Calculated properties

* W2V2Sr3O12 [P4/mmm, No. 123]: r²SCAN+U atomic volume 12 Å^3/atom
* half-Heusler AgMgAs: r2SCAN meta-GGA atomic volume 21 Å^3/atom [measured: volume = 20.25 Å³/atom (diffraction)]
* Au2KF7 [C2/c, No. 15]: r2SCAN meta-GGA atomic volume 17 Å^3/atom
* cobalt hydroxyfluoride [Pmn21, No. 31]: r²SCAN+rVV10 atomic volume 9 Å^3/atom
* Cs2Zn3N2S [C2/c]: r2SCAN meta-GGA atomic volume 24 Å^3/atom
* FeNa5O3 [Cm, No. 8]: r2SCAN meta-GGA atomic volume 17 Å^3/atom
* caesium hexafluoromanganate(IV) [Fm-3m, No. 225]: r2SCAN meta-GGA atomic volume 20 Å^3/atom
* TiFe6Ga2Ge4 [P6/mmm]: r2SCAN meta-GGA atomic volume 14 Å^3/atom